Simulation summary

| compound | space group | case | method | result | expt. |
|---|---|---|---|---|---|
| tetragonal InAgGe₂As₄ | I4̄ | - | r2SCAN | B0 63 GPa | - |
| orthorhombic AlIrMn₄ | Amm2 | (102) surface plane | r2SCAN | γ_surf 1.93 J/m² | - |
| ilmenite-type silver bismuthate | - | - | r²SCAN+rVV10 | mean atomic volume 14.4 Å3/atom | volume 14.81 Å³/atom (diffraction) |
| monoclinic CaC₂ (calcium carbide) | P2 | - | r²SCANh | calculated minimum direct energy gap 1.71 eV; crystal density 2.19 g/cc; energy relative to competing phases 161 meV atom⁻¹ | CaC2 (tetragonal, I4/mmm): density 2.22 g/cm³ (298 K) |
| β-boracite (Mg₃B₇O₁₃Cl) | - | (311) surface plane | r2SCAN | γ_surf 1.39 J/m² | - |
| CoScO3 | Pnma | - | r2SCAN | B0 239 GPa | - |
| orthorhombic ErOHSe | Pnma | - | r²SCAN+rVV10 | ΔEf -2.24 eV/atom | - |
| orthorhombic Hf₂ZnO₅ | Cmcm | (100) surface plane | r2SCAN | γ_surf 1.05 J/m² | - |
| rhombohedral MgCuYO₃ | R3m | - | r2SCAN | crystal density 4.43 g/cc; cohesive energy of the solid 5.71 eV/atom | - |
| tetragonal GaCoMn₄ | P4₂/mmc | (101) surface plane | r2SCAN | γ_surf 1.82 J/m² | - |
| cubic MgK₆Si₈ | Pa3̄ | - | HISS | calculated HISS band gap 2.76 eV; calculated smallest vertical gap relative to the band gap Eg, both from HISS 0.03 eV | - |
| orthorhombic TiMg₂S₄ | Cmmm | - | the RPA on formation and cohesion (on r²SCAN's orbitals) | E_coh (RPA) 4.19 eV/atom | - |
| triclinic W₂OsFeNa₄O₁₂ | P1̄ | - | r²SCAN+U | crystal density 6.71 g/cc; energy relative to competing phases 44 meV atom⁻¹ | - |
| monoclinic Fe₃MnY₄O₁₂ | Pc | - | r2SCAN | ΔEf -2.86 eV/atom | - |
| Mg3O2(SeO3) | P21/c | - | r²SCAN+rVV10 | mean atomic volume 10.6 Å3/atom | - |
| orthorhombic Co₄Fe₄Li₇As₈ | Pmm2 | - | r2SCAN | G 31 GPa; Young's modulus E 75 GPa | - |
| monoclinic Al₆ON₃ | C2/m | - | r2SCAN | mean atomic volume 11.9 Å3/atom | - |
| orthorhombic Os₄Ge₃ | Pnma | spin-restricted | r2SCAN | crystal density 16.58 g/cc; cohesive energy of the solid 6.02 eV/atom; Fermi-level density of states 0.424 per eV per atom | - |
| Sn5Te4 | P4/nmm | - | r²SCAN+rVV10 | magnetic moment 0.00 μB per atom | - |
| trigonal TiSbTe₄ | P3 | - | PET-MAD, harmonic, on a structure that the potential relaxed and DFT didn't | frequency of the softest zone-centre optic mode with a machine-learning interatomic potential (negative when imaginary) -36 1/cm; highest Γ-point phonon frequency without LO-TO splitting (machine-learning potential) 276 1/cm; lowest phonon frequency at cell-doubling wavevectors from a machine-learning potential (negative if imaginary) -36 1/cm; MLIP minimum phonon frequency ω_min (negative if imaginary, otherwise 0) -36 1/cm; upper limit of the phonon spectrum predicted by an ML potential 276 1/cm | - |
| monoclinic RuTi₂O | P2₁/m | - | r2SCAN | calculated bandgap 0.00 eV | - |
| perovskite calcium metaplumbate | - | - | r2SCAN | crystal density 7.16 g/cc; energy relative to competing phases 18 meV atom⁻¹; cohesive energy of the solid 4.61 eV/atom | - |
| hexagonal Ni₃Fe₃LiP₄ | P6̄m2 | - | r2SCAN | ΔEf -0.52 eV/atom | - |
| trigonal In₁₃P₁₁S₃ | P3 | - | HSE06 | calculated minimum direct energy gap 1.09 eV | - |